Calculated properties

formula  symmetry  functional  single-crystal elastic constant C44 [GPa]  Poisson's ratio νH in the Hill approximation  longitudinal sound velocity vl (polycrystalline) [km/s]  speed of sound (shear waves, polycrystal) [km/s]  Debye temperature from elastic constants [K]  experimental value
Li3PO4  I4/mmm  SevenNet-0 (machine-learned potential)  100.6  0.165  8.256  5.227  854.1  -
Te-I  -  MS2  37.97  0.188  2.784  1.726  177.2  C44 = 31 GPa, Poisson's ratio = 0.33 (hexagonal), longitudinal speed of sound = 2610 m/s, transverse speed of sound = 1.41 km/s (polycrystal, 98% dense, ultrasonic pulse-echo), Debye temperature = 153 K (low temperature limit)
VAl3O6  R3  MACE-MPA-0 (machine-learned potential)  102.6  0.284  9.440  5.185  821.0  -
rhombohedral Mg2SnGeO6  R3  SevenNet-l3i5 (machine-learned potential)  66.72  0.276  7.063  3.929  587.4  -